Crystal  Symmetry  System  Theory  Remark  Result  observed
ZrVMoN3  I4mm  on the lattice of ZrTiMoN3  r2SCAN  doubtful  computed energy gap 0.00 eV  -
Sc2Pt2Ge3  #63  -  r2SCAN+rVV10  -  DOS near EF (about ±0.4 eV) 0.376 states/eV per atom  -
Ca4MgCdP2As2  #8  -  SCAN  -  computed direct band gap 1.735 eV  -
wolframite-type magnesium wolframate  -  ε_[010] = -1%, uniaxial  TM  -  electron effective mass m* 2.13 m0  -
UPdSb  P63/mmc  -  LDA  -  ΔEf -0.37 eV atom⁻¹  -
Al6GaP4As3  #160  -  r2SCAN+D3(BJ)  -  computed energy gap 1.40 eV  -
Ti3Cu7  C2/m  -  r2SCAN  -  computed energy gap 0.00 eV  -
Ga2Al3N5  #12  -  r2SCAN  doubtful  directional harmonic mean hole mass ⟨1/mh*⟩⁻¹ 0.703 m0  -
HfMgTi2As2  I4mm  -  SevenNet-0 (machine-learned potential)  -  elastic modulus C44 11.90 GPa; isotropic Poisson ratio (VRH) 0.411; vL (polycrystal) 4.630 km s⁻¹; transverse sound velocity vt of the polycrystalline aggregate 1.802 km s⁻¹; ΘD (elastic) 235.8 K  -
InSbSeTe2  R3m  -  r2SCAN+D3(BJ)  -  crystallographic density Dx 6.297 g/cc; average nearest-neighbor distance ⟨dNN⟩ 2.921 Å  -
zinc-blende mercury(II) selenide  #216  [110], [001] shear strain component = +1.2%  r2SCAN  -  average nearest-neighbor distance ⟨dNN⟩ 2.681 Å; shortest Hg–neighbor distance in the first coordination shell 2.681 Å; first-shell Hg bond distance (max.) 2.682 Å  -
Cu2GeS2Te  #44  -  WC  doubtful: the gap is so narrow that the bands may be crossed or inverted  computed direct band gap 0.189 eV  -
ordered chalcopyrite zinc tin diphosphide  -  under biaxial strain of +2% in the (001) plane  HSE06  -  computed direct band gap 1.503 eV; median optical excitation energy 4.952 eV; energy difference ΔE with respect to the unstrained lattice 5.987 meV per atom; mean biaxial stress (tension positive) 2.122 GPa  unstrained ZnSnP2 (chalcopyrite, I-42d): band gap = 1.64 eV (photoelectrochemical measurement)
Ni2AgCu5  #12  -  PET-OMat-S (machine-learned potential)  -  atomic volume 12.3 Å3/atom  -
vacancy-ordered double perovskite rubidium chloroplatinate  -  -  r2SCAN+D3(BJ)-ATM  -  electron effective mass m* 0.70 m0  -
TiWPt2Si2  #11  -  PBEsol  -  DOS near EF (about ±0.4 eV) 0.615 states/eV per atom  -
TaVSi3C5  P3m1  -  PET-OMat-S (machine-learned potential)  -  lowest zone-center optical phonon frequency (negative if imaginary) 54.91 cm⁻¹  -
MgSnBi2  #59  -  PBEsol  -  ΔEf -0.06 eV atom⁻¹  -
C8H7NSe2  P21  -  HSE06+D3  -  atomic volume 12.5 Å3/atom  -
C14H10Br4FeS9  P-1  at 2 GPa  rVV10  -  lowest zone-center optical phonon frequency (negative if imaginary) 10.01 cm⁻¹  -
Sr4Hf3O10  #139  -  PBE0  -  computed direct band gap 6.285 eV  -
TiNb11  #65  ε_[100] = -2%, uniaxial  PBEsol  -  atomic volume 17.4 Å3/atom  -
TmAgSe2  P-421m  -  MACE-MPA-0 (machine-learned potential)  -  bulk modulus B0 49 GPa  -
Sn4Zn2S3Se3  #12  under 1.5 GPa pressure  PBEsol  -  DOS near EF (about ±0.4 eV) 0.172 states/eV per atom  -